Computed values

When TaTlOBr4 (No. 5) is calculated with DFT-HSE06, the theoretical direct band gap is 2.58 eV, the theoretical Eg (with SOC) is 2.08 eV and the theoretical Eg^dir (with SOC) is 2.46 eV.
When CsCdMnCl6 (C2) is calculated with r2SCAN+U+rVV10, the theoretical direct band gap is 0.96 eV.
We ran DFT-HSE06 on LaNaSe4 (No. 125) and found that its theoretical direct band gap is 2.18 eV and its theoretical Eg (with SOC) is 1.45 eV.
We ran r2SCAN+U+rVV10 on SnMnTlBr5 (No. 15) and found that its theoretical direct band gap is 2.95 eV and its theoretical Eg (with SOC) is 2.64 eV.
When Pr2O2Se (No. 164) is calculated with DFT-HSE06 (remark: 4f levels left out), the theoretical direct band gap is 3.67 eV.
When L-SbOF (No. 62) is calculated with GW (G₀W₀@r2SCAN), the theoretical direct band gap is 5.60 eV, the Z(VBM) is 0.80, the Z(CBM) is 0.83, the theoretical Eg (with SOC) is 5.19 eV and the theoretical Eg^dir (with SOC) is 5.58 eV.
We ran DFT-HSE06 on Ir2V2GeSi (No. 6) and found that its theoretical direct band gap is 1.50 eV, its theoretical Eg (with SOC) is 1.11 eV and its theoretical Eg^dir (with SOC) is 1.44 eV.
We ran DFT-HSE06 on C15H12Br2N2O3 (No. 9) and found that its theoretical direct band gap is 3.27 eV and its theoretical Eg (with SOC) is 3.18 eV.
When Cs2CrO4 (Pnma) is calculated with DFT-HSE06, the theoretical direct band gap is 4.68 eV and the theoretical Eg (with SOC) is 4.66 eV.
We ran DFT-HSE06 on FrCl3 (Pnma) and found that its theoretical direct band gap is 3.86 eV, its theoretical Eg (with SOC) is 3.77 eV and its theoretical Eg^dir (with SOC) is 3.81 eV.
When FeCsI3 (No. 15) is calculated with DFT-HSE06, the theoretical direct band gap is 3.46 eV and the theoretical Eg (with SOC) is 3.16 eV.
When C9H14N2O2 (P21) is calculated with DFT-HSE06, the theoretical direct band gap is 5.99 eV and the theoretical Eg (with SOC) is 5.94 eV.
We ran DFT-HSE06 on Si7C (No. 215) and found that its theoretical direct band gap is 0.57 eV, its theoretical Eg (with SOC) is 0.19 eV and its theoretical Eg^dir (with SOC) is 0.55 eV.
When FeTlK2F6 (No. 14) is calculated with r2SCAN+U, the theoretical direct band gap is 3.21 eV and the theoretical Eg (with SOC) is 3.17 eV.
We ran DFT-HSE06 on SnZnAsP (No. 24) and found that its theoretical direct band gap is 1.14 eV, its theoretical Eg (with SOC) is 1.07 eV and its theoretical Eg^dir (with SOC) is 1.07 eV.
We ran DFT-HSE06 on C16H13NO2 (No. 2) and found that its theoretical direct band gap is 4.51 eV and its theoretical Eg (with SOC) is 4.38 eV.
We ran GW (G₀W₀@r2SCAN) on MnNiCa2O6 (No. 149) and found that its theoretical direct band gap is 3.02 eV, its theoretical Eg (with SOC) is 2.83 eV, its VBM splitting between the two spin channels is 0.49 eV, its magnitude of the conduction-band-edge exchange splitting is 0.00 eV, its Z(VBM) is 0.69 and its Z(CBM) is 0.69.
We ran DFT-HSE06 on MnYCsCl6 (No. 149) and found that its theoretical direct band gap is 5.50 eV.
When C9H17NO2 (P-1) is calculated with DFT-HSE06, the theoretical direct band gap is 6.73 eV and the theoretical Eg (with SOC) is 6.66 eV.
Experiment gives SnS (alpha-SnS, orthorhombic Pnma) a smallest direct gap of 1.3 eV (single crystal, 300 K, spectroscopic ellipsometry). Experiment gives SnS (phase not stated) a band gap of 1.1 eV (indirect, bulk). When SnS (No. 2) is calculated with DFT-HSE06, the theoretical direct band gap is 1.55 eV, the theoretical Eg (with SOC) is 1.00 eV and the theoretical Eg^dir (with SOC) is 1.52 eV.
When Mo4Pr2O15 (No. 2) is calculated with DFT-r2SCAN (remark: 4f levels left out), the theoretical direct band gap is 3.34 eV.
When Ag2RbAsCl8 (No. 2) is calculated with DFT-HSE06, the theoretical direct band gap is 0.37 eV, the theoretical Eg (with SOC) is 0.16 eV and the theoretical Eg^dir (with SOC) is 0.37 eV.
When GdCsSeS (No. 187) is calculated with DFT-HSE06, the theoretical direct band gap is 2.79 eV.
Experimentally, KTaN2 (Pbca) has a band gap of 2.5 eV (powder, diffuse reflectance). When KTaN2 (I-42d) is calculated with DFT-HSE06, the theoretical direct band gap is 3.68 eV, the theoretical Eg (with SOC) is 3.66 eV and the theoretical Eg^dir (with SOC) is 3.66 eV.
When gamma-UNa2F6 is calculated with DFT-HSE06, the theoretical direct band gap is 3.63 eV.
When monoclinic BiBaO3 (No. 12) is calculated with GW (G₀W₀@HSE06), the theoretical direct band gap is 2.16 eV, the Z(VBM) is 0.76, the Z(CBM) is 0.78, the theoretical Eg (with SOC) is 1.01 eV and the theoretical Eg^dir (with SOC) is 2.11 eV.
When TlAtO3 (No. 160) is calculated with DFT-HSE06, the theoretical direct band gap is 2.46 eV, the theoretical Eg (with SOC) is 1.31 eV and the theoretical Eg^dir (with SOC) is 1.31 eV.
We ran DFT-HSE06 on Sn2MgTe3 (No. 70) and found that its theoretical direct band gap is 0.84 eV, its theoretical Eg (with SOC) is 0.64 eV and its theoretical Eg^dir (with SOC) is 0.78 eV.
We ran r2SCAN+rVV10 on ZnGdRbTe3 (No. 63) and found that its theoretical direct band gap is 1.77 eV and its theoretical Eg (with SOC) is 1.53 eV.
We ran GW (G₀W₀@r2SCAN) on Sr3SiO5 (No. 130) and found that its theoretical direct band gap is 6.54 eV, its Z(VBM) is 0.78, its Z(CBM) is 0.86, its theoretical Eg (with SOC) is 6.51 eV and its theoretical Eg^dir (with SOC) is 6.54 eV.
We ran DFT-HSE06 on CuPH2Se4 (No. 1) and found that its theoretical direct band gap is 2.33 eV and its theoretical Eg (with SOC) is 2.16 eV.
We ran DFT-HSE06 on CsMgCo2Br8 (P-1) and found that its theoretical direct band gap is 0.33 eV.